Q: What does PBE0 give for CsGaF4 (P4/mmm)?
A: The magnetic moment is 0.00 μ_B/atom.

Q: What does r2SCAN meta-GGA give for Cu6 O8 Sc1 (Fm3̄m, No. 225)?
A: The magnetic moment is 0.06 μ_B/atom.

Task: estimate the r2SCAN+rVV10 result for Ac1 F6 V1 (R3̄, No. 148).
Answer: D_calc 6.53 g/cm^3, formation energy with respect to competing phases 8 meV/atom and atomisation energy per atom 5.72 eV/atom

Q: What does r2SCAN+rVV10 give for C2 Ca1 Li1 N1 (R3m, No. 160)?
A: The magnetic moment is 0.00 μ_B/atom.

Q: What does a test of r2SCAN's magnetic order (no splitting calculated) give for vanadium oxydichloride (VOCl₂) (Imm2, No. 44)?
A: The average altermagnetic spin splitting (HSE06) is 0.000 eV.

Measurements on Cu3SbSe4 (I-42m) find a density of 6 g/cm³ (298 K, pycnometric).
Q: What does DFT (PBE) give for permingeatite (Cu₃SbSe₄)?
A: The D_calc is 5.58 g/cm^3, the formation energy with respect to competing phases is -10 meV/atom, the atomisation energy per atom is 3.15 eV/atom and the DOS at E_F is 0.35 per eV per atom.

Q: What does r2SCAN meta-GGA give for F7 Mg2 Tl3 (Cmmm, No. 65)?
A: The average volume per atom is 15.4 A^3/atom.

Q: What does DFT (PBE) give for CsFe2O3Cl (R3m)?
A: The maximum local moment m_max is 3.05 μ_B, the magnetisation μ_0M is 0.00 T and the energetic preference for ferromagnetism over the lowest-lying alternative ordering is -687 meV per magnetic atom.

Q: What does r2SCAN+rVV10 give for Cs3MnI5 (I4/mcm)?
A: The average volume per atom is 46.1 A^3/atom.

Q: What does r2SCAN+D4 give for GaAlTe2 (Cm)?
A: The theoretical band gap is 1.71 eV.

Task: estimate the HSEsol result for cubic cesium tin chloride (Pm3̄m, No. 221).
Answer: formation energy per atom -1.52 eV/atom

Q: What does r2SCAN meta-GGA give for SrAlSiN3 (Cc)?
A: The formation energy per atom is -1.47 eV/atom.

Task: estimate the HSE06 hybrid DFT result for Ga1 Na2 Se4 Tl1 (I4̄, No. 82).
Answer: theoretical min. direct gap 2.00 eV

Task: estimate the GW (G0W0@r2SCAN) result for O4 Pa2 S1 (R3̄m, No. 166) (start: r²SCAN).
Answer: theoretical band gap 3.04 eV

Q: What does r2SCAN+U+rVV10 give for HfMoI2Br5 (Pc)?
A: The theoretical band gap is 2.51 eV.

Q: What does r2SCAN meta-GGA give for Tl6Cr2O7 (P-6)?
A: The D_calc is 7.84 g/cm^3, the formation energy with respect to competing phases is 150 meV/atom, the atomisation energy per atom is 3.80 eV/atom and the DOS at E_F is 0.21 per eV per atom.

Task: estimate the r2SCAN meta-GGA result for In1 Mn2 Ni4 Sn1 (P4mm, No. 99).
Answer: average volume per atom 13.8 A^3/atom

Task: estimate the r2SCAN meta-GGA result for EuZnBiSb (I4/mmm).
Answer: theoretical band gap 0.00 eV

Task: estimate the r2SCAN+D4 result for Cl2 H1 Sb1 (Pnma, No. 62).
Answer: D_calc 3.23 g/cm^3 and formation energy with respect to competing phases 95 meV/atom

Q: What does optB86b-vdW give for C2 Ca1 O6 Tl2 (R3̄m, No. 166)?
A: The magnetic moment is 0.00 μ_B/atom.

Task: estimate the DFT (PBE) result for delafossite AgLuO₂.
Answer: average volume per atom 16.1 A^3/atom

Task: estimate the DFT (PBE) result for Cs2 Li1 O4 V1 (Cmc2₁, No. 36).
Answer: formation energy per atom -2.26 eV/atom

Task: estimate the DFT (PBE) result for Mn1 Zn2 (P6/mmm, No. 191).
Answer: formation energy per atom 0.03 eV/atom

Q: What does r2SCAN+U+rVV10 give for Cl6 Mg1 Mn2 (Pnnm, No. 58)?
A: The D_calc is 2.92 g/cm^3 and the formation energy with respect to competing phases is 14 meV/atom.

Experimentally, V3O5 (Magnéli phase, P2/c) has a density of 4.76 g/cm³.
Task: estimate the r2SCAN meta-GGA result for oxyvanite (trivanadium pentoxide).
Answer: D_calc 4.78 g/cm^3, formation energy with respect to competing phases -4 meV/atom, atomisation energy per atom 6.19 eV/atom and DOS at E_F 0.44 per eV per atom

Task: estimate the r2SCAN meta-GGA result for Al1 Co7 (Im3̄m, No. 229).
Answer: average volume per atom 11.2 A^3/atom

Task: estimate the r2SCAN+U+rVV10 result for Br6 Ti1 V1 (C2, No. 5).
Answer: theoretical band gap 0.78 eV

Q: What does r2SCAN meta-GGA give for ScMgAg (P4/nmm)?
A: The maximum local moment m_max is 0.49 μ_B, the magnetisation μ_0M is 0.18 T, the abs(P(E_F)) is 33 % and the energetic preference for ferromagnetism over the lowest-lying alternative ordering is 2 meV per magnetic atom.

When MnS (cubic, Fm-3m) is measured, the density is 3.99 g/cm³ (theoretical density).
Q: What does HSE06 hybrid DFT give for manganese sulfide (MnS) (P6₃/mmc, No. 194)?
A: The theoretical min. direct gap is 3.15 eV and the D_calc is 4.11 g/cm^3.

Task: estimate the r2SCAN+rVV10 result for rubidium dibromoiodide (RbIBr₂) (Pa3̄, No. 205).
Answer: theoretical min. direct gap 2.39 eV

Experiment gives Lu2CdS4 (Fd-3m) a volume of 23.41 Å³/atom (diffraction).
Task: estimate the DFT (PBE) result for Lu2CdS4 (Fd-3m).
Answer: average volume per atom 24.6 A^3/atom

Q: What does r2SCAN+U give for Li5 O8 Ti3 (F222, No. 22)?
A: The magnetic moment is 0.00 μ_B/atom.